1. HfMoN4Ti2 (space group #25): PET-MAD-S 1.6 (machine-learned potential) arithmetic mean of the Voigt and Reuss shear moduli 190.0 GPa, VRH Young's modulus 456.4 GPa, Poisson's ratio (Voigt–Reuss–Hill average) 0.201, polycrystalline longitudinal elastic wave velocity vl 7.597 km s⁻¹, aggregate shear-wave velocity VS 4.646 km s⁻¹, Debye characteristic temperature from elastic data 707.6 K
2. Ge3S4Te2 (space group P-3m1): r2SCAN+rVV10 (remark: without LO-TO splitting) ω_max(Γ) 383 cm^-1
3. MgNOY (space group #123): AM05 (remark: doubtful) directionally averaged hole effective mass (harmonic mean) 0.309 m_0
4. CMoNNb (space group #160): rMS-RPBEl density of states within about 0.2 eV of the Fermi energy 0.372 states/eV per atom, average electron speed at the Fermi level 5.417 10⁵ m/s
5. CoCrSe2 (space group #162): GGA-PBEsol (remark: doubtful) magnetization M 0.92 μB per atom
6. BaSrCdSb2 (space group Cm): SevenNet-0 (machine-learned potential) (remark: doubtful: it relaxed to a cell whose proportions differ from the given one's by over 8%) aggregate shear-wave velocity VS 1.340 km s⁻¹, Debye characteristic temperature from elastic data 133.6 K
7. niobium metal (space group #229), (001) in-plane biaxial strain of -2%: SG4 atomic volume 17.1 A^3/atom [experimental value: unstrained Nb (Im-3m): volume 18.07 Å³/atom (diffraction)]
8. CFN2Sc (space group #63): PET-OMAD-S (machine-learned potential) atomic volume 10.3 A^3/atom
9. Ti3Pd (space group Pm-3n): EAM (force field) highest phonon frequency at q = 0 for the cell used in the calculation 400.4 cm^-1
10. Fr2Te2Zn (space group #72): r2SCAN+SOC atomic volume 45.0 A^3/atom
11. Zn2HfO4 (space group C2/m): HSE06 hybrid DFT atomic volume 12.9 A^3/atom
12. CdMgO3Zn (space group #156), (0001) in-plane biaxial strain of -0.5%: B1WC calculated Eg^dir 1.815 eV
13. B2Co3Y (space group #191), P = 5 GPa: r2SCAN meta-GGA density of states within about 0.2 eV of the Fermi energy 0.504 states/eV per atom
14. MoPd3 (space group I4/mmm): HSE06 hybrid DFT atomic volume 14.6 A^3/atom
15. AlHfPd2Sr (space group #119): MACE-MPA-0 (machine-learned potential) lowest q = 0 optical phonon frequency ν_opt (minus sign if imaginary) 84.71 cm^-1
16. Ga4GeSb2Se (space group #121): SevenNet-0 (machine-learned potential) arithmetic mean of the Voigt and Reuss shear moduli 14.74 GPa, VRH Young's modulus 38.99 GPa, C11 52.52 GPa, C12 30.55 GPa, C13 27.88 GPa, C33 52.54 GPa
17. CuNiZnZr (space group #216), cell parameters taken from TiNiCuZn: HISS calculated VBM–CBM gap 0.00 eV
18. MgTe3Zn2 (space group #36): HSE06 hybrid DFT calculated Eg^dir 2.499 eV
19. MgO8S2Sr (space group #148), (0001) in-plane biaxial strain of +1.5%: GGA-PBEsol (remark: without LO-TO splitting) ω_max(Γ) 1149 cm^-1
20. K2GeH6 (space group Fm-3m): GGA-PBEsol K0 20 GPa
21. A15 vanadium-gallium (space group #223), biaxially strained by +3% in the (001) plane, cell otherwise fixed: r2SCAN meta-GGA (remark: without LO-TO splitting) ω_max(Γ) 242 cm^-1
22. Al2As3Ga4P3 (space group #156): HISS atomic volume 21.3 A^3/atom
23. BiO3Sc (space group #9), (001) in-plane biaxial strain of -3%: PET-OMAD-S (machine-learned potential) (remark: without LO-TO splitting) ω_max(Γ) 665 cm^-1
24. As2AuCs4Cu (space group #12): r2SCAN meta-GGA atomic volume 35.8 A^3/atom
25. CaCsP (space group #129), (001) in-plane biaxial strain of +1%: GGA-PBEsol atomic volume 33.8 A^3/atom
26. Zn4Si (space group I-42m): r2SCAN+D3(BJ) density of states within about 0.2 eV of the Fermi energy 0.276 states/eV per atom
27. Au3NbTe4 (space group #215), biaxially strained by -3% in the (110) plane, cell otherwise fixed: r2SCAN meta-GGA lowest q = 0 optical phonon frequency ν_opt (minus sign if imaginary) 33.13 cm^-1, average high-frequency dielectric constant 10.68, isotropically averaged refractive index n(λ → ∞) 3.268
28. HfS6SnZr (space group #149), cell parameters taken from HfZrSnSe6: rVV10 lowest q = 0 optical phonon frequency ν_opt (minus sign if imaginary) 20.08 cm^-1
29. AgCd2GaTe4 (space group #121): GGA-PBEsol C13 38.62 GPa, C33 57.44 GPa, C44 21.65 GPa, Poisson's ratio (Voigt–Reuss–Hill average) 0.343, polycrystalline longitudinal elastic wave velocity vl 3.340 km s⁻¹, aggregate shear-wave velocity VS 1.633 km s⁻¹
30. Ga4BAs5 (space group R3m), +0.5% uniaxial strain along [11-20]: r2SCAN meta-GGA calculated Eg^dir 0.188 eV
31. BrCl11Cs4Sn4 (space group #6): PET-OMAD-S+D3(BJ) (machine-learned potential) arithmetic mean of the Voigt and Reuss shear moduli 9.94 GPa, VRH Young's modulus 25.73 GPa, highest phonon frequency at q = 0 for the cell used in the calculation 273.3 cm^-1, Poisson's ratio (Voigt–Reuss–Hill average) 0.294, polycrystalline longitudinal elastic wave velocity vl 2.856 km s⁻¹, aggregate shear-wave velocity VS 1.542 km s⁻¹
32. AlN5Sc4 (space group #71): GGA-PBEsol crystal density 4.323 g/cm3, mean nearest-neighbor separation 2.168 Å, unit-cell parameter a 3.100 Å, lattice parameter b 4.433 Å, c-axis lattice parameter 15.48 Å, average nearest-neighbor distance at the 6-coordinate Al site 2.147 Å